First-principles data

TmGdFe₈B₂ in #191 by PBE+U → lattice parameter along the a axis 5.053 Å, lattice parameter c 7.041 Å
AlBNAs in #156 by r²SCAN → lattice parameter along the a axis 3.246 Å, lattice parameter c 5.419 Å, crystal density 4.256 g cm⁻³, average distance from each atom to its closest neighbor 1.797 Å
monoclinic ZrO2 in P21/c, -1% uniaxial strain along [001] by LDA → lattice parameter along the a axis 5.088 Å, lattice parameter b 5.208 Å, lattice parameter c 5.191 Å, crystal density 6.027 g cm⁻³, average distance from each atom to its closest neighbor 2.072 Å, smallest first-neighbour distance of zirconium 2.042 Å [experiment: ZrO2 (P21/c): a = 5.147, b = 5.205, c = 5.319 Å (powder XRD, on the paper's own axes); unstrained ZrO2 (monoclinic, P21/c): density = 5.83 g/cm³]
Cu₆Ir₃Pt in #187 by GGA-PBEsol → lattice parameter along the a axis 2.648 Å, lattice parameter c 21.18 Å, crystal density 14.89 g cm⁻³, average distance from each atom to its closest neighbor 2.560 Å, smallest first-neighbour distance of copper 2.511 Å, longest Cu bond length in the first coordination shell 2.648 Å
Sb2SeTe2 in R3m, +0.8% biaxial strain in the (0001) plane by PBE+D3(BJ) → lattice parameter along the a axis 4.227 Å, lattice parameter c 28.83 Å, crystal density 6.451 g cm⁻³, average distance from each atom to its closest neighbor 2.961 Å, smallest first-neighbour distance of tellurium 2.991 Å, longest Te bond length in the first coordination shell 3.180 Å
copper cobalt sulfide in #227, under 10 GPa by GGA-PBEsol → lattice parameter along the a axis 9.130 Å, crystal density 5.406 g cm⁻³, average distance from each atom to its closest neighbor 2.167 Å, smallest first-neighbour distance of cobalt 2.181 Å, longest Co bond length in the first coordination shell 2.181 Å, volumetric change -6.236 % [experiment: CuCo2S4 (carrollite, Fd-3m) at ambient pressure: density = 4.84 g/cm³; CuCo2S4 (spinel, Fd-3m) at ambient pressure: a = 9.461 Å]
AgAlSeS in #24, ε_biax = -3% in the (001) plane by GGA-PBEsol → lattice parameter along the a axis 5.515 Å, lattice parameter b 5.668 Å, lattice parameter c 11.21 Å, crystal density 4.661 g cm⁻³, average distance from each atom to its closest neighbor 2.349 Å, smallest first-neighbour distance of aluminum 2.270 Å
cubic SrF2 in Fm-3m by GGA-PBE → lattice parameter along the a axis 5.857 Å, crystal density 4.153 g cm⁻³, average distance from each atom to its closest neighbor 2.536 Å, smallest first-neighbour distance of fluorine 2.536 Å, longest F bond length in the first coordination shell 2.536 Å [experiment: a = 5.8 Å (fluorite type), density = 4.24 g/cm³ (293 K)]